{"compound": "guanajuatite (Bi2Se3)", "system": "ε_[010] = +0.75%, uniaxial", "method": "r2SCAN meta-GGA", "atomic volume [Å³ per atom]": 29.8, "measured": "unstrained Bi2Se3 (Pnma): volume = 28.11 Å³/atom (diffraction)"}
{"compound": "TiTcPdAl", "space_group": "F-43m", "method": "HSE06 hybrid DFT", "remark": "doubtful: it includes the strain energy of another functional's geometry", "ΔE_f [eV atom⁻¹]": -0.85}
{"compound": "Ba3La4O9", "space_group": "No. 146", "method": "MACE-MPA-0 (machine-learned potential)", "atomic volume [Å³ per atom]": 20.1}
{"compound": "TaMoRuIr5", "space_group": "No. 25", "method": "r²SCAN-L", "average DOS within approximately ±0.2 eV of the Fermi level [states/eV per atom]": 0.486}
{"compound": "BeNa2GeO4", "space_group": "No. 82", "method": "HSE06 hybrid DFT", "calculated energy gap [eV]": 5.78}
{"compound": "Ba2Ag2Pd2Sb3", "space_group": "No. 119", "method": "HSE06 hybrid DFT", "calculated energy gap [eV]": 0.00}
{"compound": "NiCr2TiO6", "space_group": "R3", "method": "r2SCAN meta-GGA", "minimum optical phonon frequency ω_min at the Γ point (imaginary modes negative) [1/cm]": 207.5}
{"compound": "TaRh2B4", "space_group": "No. 71", "method": "BLYP", "ΔE_f [eV atom⁻¹]": -0.35}
{"compound": "TaW3SSe7", "space_group": "No. 156", "system": "ε_[11-20] = -1%, uniaxial", "method": "r²SCAN+rVV10", "average DOS within approximately ±0.4 eV of the Fermi level [states/eV per atom]": 0.199}
{"compound": "FeSi2", "space_group": "No. 12", "method": "MACE-MPA-0 (machine-learned potential)", "bulk elastic modulus [GPa]": 152, "measured": "FeSi2 (Cmce): bulk modulus = 243.5 GPa"}
{"compound": "Cu2RhCo4Ni", "space_group": "No. 123", "method": "rVV10", "polycrystalline longitudinal sound velocity [km/s]": 5.510, "S-wave velocity of the polycrystalline material [km/s]": 2.768, "Debye temperature derived from elastic moduli [K]": 404.9}
{"compound": "CoRu", "space_group": "No. 164", "method": "HSE06 hybrid DFT", "net spin moment [μB per atom]": 2.04}
{"compound": "LiCrSe2", "space_group": "No. 166", "method": "OFR2", "atomic volume [Å³ per atom]": 17.9}
{"compound": "C6H22Br4N2Sn", "space_group": "No. 2", "system": "under 2 GPa pressure", "method": "rVV10", "remark": "without LO-TO splitting", "top zone-centre optical mode [1/cm]": 3118}
{"compound": "LaCe2SnO", "space_group": "No. 123", "method": "SevenNet-0 (machine-learned potential)", "minimum optical phonon frequency ω_min at the Γ point (imaginary modes negative) [1/cm]": 28.83}
{"compound": "MgSc2SnN4", "space_group": "Pmm2", "method": "GGA-PBEsol", "ΔE_f [eV atom⁻¹]": -1.11}
{"compound": "Ta4VMn5", "space_group": "No. 123", "method": "r²SCAN+rVV10", "atomic volume [Å³ per atom]": 13.5}
{"compound": "NbAu2Co", "space_group": "No. 123", "system": "using the NbIr2Co cell parameters", "method": "HSE06 hybrid DFT", "remark": "doubtful", "bulk elastic modulus [GPa]": 362}
{"compound": "La3Fe2Sn7", "space_group": "No. 65", "method": "r2SCAN meta-GGA", "net spin moment [μB per atom]": 0.32}
{"compound": "MoCo3Si5", "space_group": "No. 156", "method": "r2SCAN meta-GGA", "average DOS within approximately ±0.2 eV of the Fermi level [states/eV per atom]": 0.211, "G_Hill [GPa]": 95.21, "Young's modulus (Voigt–Reuss–Hill average) [GPa]": 246.9, "elastic constant C11 [GPa]": 340.1, "elastic constant C12 [GPa]": 143.6, "elastic constant C13 [GPa]": 128.2}
{"compound": "BaPbSnO4", "space_group": "No. 36", "method": "SevenNet-0 (machine-learned potential)", "remark": "without LO-TO splitting", "top zone-centre optical mode [1/cm]": 674}
{"compound": "TiAg2Pt", "space_group": "No. 123", "method": "r²SCAN-L", "net spin moment [μB per atom]": 0.34}
{"compound": "Mg3TeSe2", "space_group": "No. 71", "method": "TPSS", "absorption edge at α = 10 μm⁻¹ [eV]": 3.281, "R at 589 nm [%]": 25.01, "refractive index at 589 nm": 3.001, "k (589 nm)": 0.015, "refractive index at 193 nm": 2.181, "k (193 nm)": 2.552}
{"compound": "Na2H4InO4F", "space_group": "P4/nmm", "method": "GAM", "ΔE_f [eV atom⁻¹]": -1.39}